Simulation summary

lanthanum gadolinium oxide (Pnma) (site: Gd) was studied in an estimate of Ce³⁺'s light (r²SCAN+U ΔSCF and a learned potential's force constants), where its estimated Stokes shift of Ce³⁺ equals 0.33 eV and its estimated width of each of Ce³⁺'s two emission bands at 300 K equals 247 meV.

Within r2SCAN, CaZr(PO4)2 (I-4m2) is found to have a magnetic moment of 0.0 μB per atom.

Ba4Sr5Cd3Mo4O24 (P-1) was studied in r2SCAN, where its formation energy equals -2.6 eV per atom.

Within r2SCAN, Nb2GaN (Cmcm) is found to have a formation energy of -0.8 eV per atom.

Ba15Ru3O19 (Pmmm) was studied in r2SCAN, where its formation energy equals -2.5 eV per atom.

double perovskite barium holmium tantalate was studied in HSE06, where its formation energy equals -3.3 eV per atom.

Cu5Sn4 (C2) was studied in r2SCAN, where its shear modulus equals 41 GPa and its Young's modulus equals 108 GPa.

Within r2SCAN, AcSnGe (I4_1md) is found to have a volume of 30 Å³ per atom.